Computed values

We ran HSE06 on HfZr<sub>2</sub>SiC<sub>4</sub> in P3m1 (+1.5% (11-20) biaxial strain, out-of-plane dimension fixed) and found that its calculated direct gap E<sub>g</sub>,dir is 1.751 eV.
When Rb<sub>2</sub>CsNbSe<sub>4</sub> in I-42m is calculated with SG4, the calculated direct gap E<sub>g</sub>,dir is 2.150 eV.
When ordered Ga<sub>0.5</sub>Al<sub>0.5</sub>N in P-4m2 is calculated with HSE06, the calculated direct gap E<sub>g</sub>,dir is 4.082 eV.
When BaPbSe<sub>2</sub> in P4/mmm is calculated with PBEsol, the calculated direct gap E<sub>g</sub>,dir is 0.978 eV.
We ran HSE06 on Ac<sub>4</sub>Se<sub>3</sub>STe<sub>2</sub> in Cm (+0.5% [010] uniaxial strain) and found that its calculated direct gap E<sub>g</sub>,dir is 3.034 eV.
When Cs2KLuCl6 in Fm-3m is calculated with HSE06, the calculated direct gap E<sub>g</sub>,dir is 6.575 eV.
When double perovskite Cs<sub>2</sub>NaInBr<sub>6</sub> is calculated with DD-r2SCANH, the calculated direct gap E<sub>g</sub>,dir is 4.639 eV.
In experiments on unstrained Ba3V2O8 (R-3m), the optical gap is 3.57 eV (powder, diffuse reflectance edge). When Ba3V2O8 in R-3m (+1.5% uniaxial strain along [1-100], other dimensions held) is calculated with r2SCAN+D3(BJ)-ATM+SOC, the calculated direct gap E<sub>g</sub>,dir is 4.338 eV.
In experiments on MgZn2O3 (alloy, P63mc), the band gap is 3.99 eV (film, optical transmission). When MgZn2O3 in P3m1 (+3% biaxial strain in the (0001) plane, other dimensions held) is calculated with HSE06, the calculated direct gap E<sub>g</sub>,dir is 2.682 eV.
In the lab, Ag3AuSe2 (I4132) shows a band gap of 0.9 eV (powder, diffuse reflectance). When Ag<sub>3</sub>AuSe<sub>2</sub> in R-3m is calculated with HSE06, the calculated direct gap E<sub>g</sub>,dir is 2.404 eV.
We ran DSH on cubic calcium metasilicate perovskite (+1% [001] uniaxial strain) and found that its calculated direct gap E<sub>g</sub>,dir is 8.269 eV.
As measured, BeO (wurtzite, P63mc) has a band gap of 10.63 eV (77 K, direct). When beryllium oxide in P4<sub>2</sub>/mnm is calculated with evGW@r2SCAN, the calculated direct gap E<sub>g</sub>,dir is 11.08 eV.
When MgAg<sub>2</sub>SnSe<sub>4</sub> in I-42m is calculated with HSE06, the calculated direct gap E<sub>g</sub>,dir is 1.061 eV.
We ran r²SCAN on RbKBaSrBr<sub>6</sub> in R3 (in the unit cell of RbKBaSrI<sub>6</sub>) and found that its calculated direct gap E<sub>g</sub>,dir is 4.761 eV.
When spinel cadmium indate (+1% uniaxial deformation along [001], cell otherwise fixed) is calculated with HSE06, the calculated direct gap E<sub>g</sub>,dir is 2.570 eV, the energy relative to the unstrained structure is 0.833 meV/atom and the uniaxial stress σ (positive in tension) is 1.914 GPa.
Experiment gives unstrained ZnS (sphalerite, F-43m) a band gap of 3.6 eV (at Γ). We ran HSEsol on 10H-ZnS in P63mc (-0.8% biaxial strain in the (0001) plane) and found that its calculated direct gap E<sub>g</sub>,dir is 3.271 eV.
When SrLuAuSTe2 in Cmcm is calculated with BLYP, the calculated direct gap E<sub>g</sub>,dir is 0.834 eV.
When ZnIn<sub>3</sub>AsTe<sub>4</sub> in P1 is calculated with PBEsol+D3(BJ), the calculated direct gap E<sub>g</sub>,dir is 0.672 eV.
We ran HSE06 on KSbTe<sub>2</sub> in R-3m and found that its calculated direct gap E<sub>g</sub>,dir is 1.647 eV.
We ran HSE06 on Ca<sub>2</sub>CdZnSe<sub>4</sub> in R3m and found that its calculated direct gap E<sub>g</sub>,dir is 2.111 eV and its hole effective mass m<sub>h</sub>* harmonically averaged over directions is 0.525 m_e.
When potassium tungstate in I-42m is calculated with HSE12, the calculated direct gap E<sub>g</sub>,dir is 6.454 eV, the isotropic shear modulus μ (Hill approximation) is 4.40 GPa, the modulus of elasticity (Hill average) is 12.24 GPa, the C<sub>11</sub> is 28.25 GPa, the C<sub>12</sub> is 16.46 GPa and the C<sub>13</sub> is 15.49 GPa.
We ran TASK on ordered In<sub>0.2</sub>Al<sub>0.8</sub>Sb in I-4m2 (-2.4% (001) biaxial strain, out-of-plane dimension fixed) and found that its calculated direct gap E<sub>g</sub>,dir is 1.888 eV.
We ran HSE06 on zirconium monosilicide in F-43m and found that its calculated direct gap E<sub>g</sub>,dir is 0.436 eV.
We ran TASK on rubidium tellurite in P321 and found that its calculated direct gap E<sub>g</sub>,dir is 4.997 eV.
When rhombohedral aluminum carbide in R-3m (ε<sub>biax</sub> = -3% in the (10-10) plane) is calculated with PBEsol, the calculated direct gap E<sub>g</sub>,dir is 1.721 eV.
We ran PBEsol on CaGeP2O8 in C2/m (on the lattice of CaSnP2O8) and found that its calculated direct gap E<sub>g</sub>,dir is 3.686 eV.
When CuC<sub>2</sub>NH<sub>2</sub>Br in P-1 (ε<sub>biax</sub> = -1.2% in the (010) plane) is calculated with rVV10, the calculated direct gap E<sub>g</sub>,dir is 1.159 eV.
When Rb<sub>2</sub>AuBr in R-3m is calculated with HSE06, the calculated direct gap E<sub>g</sub>,dir is 3.562 eV.
When BaTaNbO<sub>6</sub> in Cm (-0.75% [001] uniaxial strain) is calculated with RS-DDH, the calculated direct gap E<sub>g</sub>,dir is 6.141 eV.
When ordered BaS<sub>0.2</sub>Se<sub>0.8</sub> in Immm (+2.4% [010] uniaxial strain) is calculated with HSE06, the calculated direct gap E<sub>g</sub>,dir is 3.021 eV.
When In<sub>6</sub>NP<sub>2</sub>As<sub>3</sub> in P3m1 (ε<sub>biax</sub> = +1% in the (0001) plane) is calculated with LC-ωPBE, the calculated direct gap E<sub>g</sub>,dir is 3.930 eV, the energy relative to the unstrained structure is 2.541 meV/atom and the direction-averaged in-plane stress σ<sub>ip</sub> (positive for tension) is 1.676 GPa.
When Sn<sub>3</sub>Pt<sub>2</sub>S<sub>8</sub>Se<sub>2</sub> in P3m1 (-0.5% [11-20] uniaxial strain) is calculated with HSE06+D3(BJ), the calculated direct gap E<sub>g</sub>,dir is 2.122 eV, the energy relative to the unstrained structure is 0.235 meV/atom and the uniaxial stress σ (positive in tension) is -0.744 GPa.